Q: What does PBEsol give for the orthorhombic Ca2GeS4(001) surface [No. 70] (11.3 Å slab)?
A: The electron affinity is 4.1 eV.

Task: estimate the B3LYP result for Se_Hg in trigonal HgO [No. 154] (sublattice concentration 1/12) (remark: doubtful).
Answer: theoretical widest gap near the Fermi level 1.552 eV
As measured, undoped HgO (Pnma) has a band gap of 2.2 eV (at an unstated temperature).